crystal & symmetry & theory & result & lab value \\
\hline
AlZnZr$_3$ & Cmmm & a learned potential, on a structure that the potential relaxed and DFT didn't & volume after relaxation with a machine-learning interatomic potential instead of DFT 19.55 Å3/atom; ΔE$_f$ with both energy and relaxation from an ML potential instead of DFT -0.298 eV/atom; energy relative to competing phases from a machine-learning potential, on a geometry optimized with the potential but not with DFT 51 meV per atom & - \\
SrRa$_3$ & Pm$\bar{3}$m & GGA-PBEsol & Allen–Dynes logarithmic average frequency 3.8 meV; λ⟨ω²⟩ 8 meV² & - \\
ZrTiO4 & P2/c & r²SCAN & modulus of rigidity (G) 87 GPa; E 228 GPa & ZrTiO4 (alloy, Pbcn): Young's modulus 161 GPa (impulse excitation on ceramics of several porosities) \\
PdOsV$_6$ & Pm$\bar{3}$ & r²SCAN & enthalpy of formation -0.27 eV/atom & - \\